HSEsol predicts that orthorhombic Ge1 Li4 Se4 (No. 23) has a calculated min. direct gap of 3.24 eV and a density ρ of 3.52 g/cm³.
HSEsol gives orthorhombic Au1 Cs1 Te1 (No. 63) a calculated min. direct gap of 2.50 eV, a density ρ of 6.07 g/cm³ and a signed distance to the hull of all other phases (positive above) of 27 meV per atom.
HSE06 hybrid DFT predicts that monoclinic Na2ZrCl6 has a calculated min. direct gap of 4.95 eV.
HSE06 hybrid DFT gives monoclinic BeHPO4·H2O (No. 9) a calculated min. direct gap of 7.42 eV.
HSE06 hybrid DFT predicts that InOBr (Pmmn) has a calculated min. direct gap of 3.37 eV.
HSEsol predicts that CsGaSe2-mC16 (No. 15) has a calculated min. direct gap of 3.55 eV, a density ρ of 4.46 g/cm³ and a signed distance to the hull of all other phases (positive above) of 18 meV per atom.
r2SCAN+rVV10 gives monoclinic Bi1 La1 Na2 O4 (No. 5) a calculated min. direct gap of 2.66 eV.
r2SCAN+U predicts that FeHPO4 (P21) has a calculated min. direct gap of 3.50 eV.
In the lab, K1 O3 V1 (Pbcm) shows a band gap of 3.1 eV (powder, 295 K, diffuse reflectance). HSE06 hybrid DFT gives orthorhombic K1 O3 V1 (No. 57) a calculated min. direct gap of 4.62 eV.
HSE06 hybrid DFT gives wolframite InTaO4 (No. 13) a calculated min. direct gap of 5.53 eV, a bandgap calculated with spin–orbit coupling (SOC) of 5.33 eV, a density ρ of 8.25 g/cm³ and a signed distance to the hull of all other phases (positive above) of -54 meV per atom.
HSE06 hybrid DFT gives tetragonal I6 In2 Zr1 (No. 128) a calculated min. direct gap of 2.43 eV.
HSE06 hybrid DFT gives monoclinic Al3 Te5 Tl1 (No. 8) a calculated min. direct gap of 1.58 eV.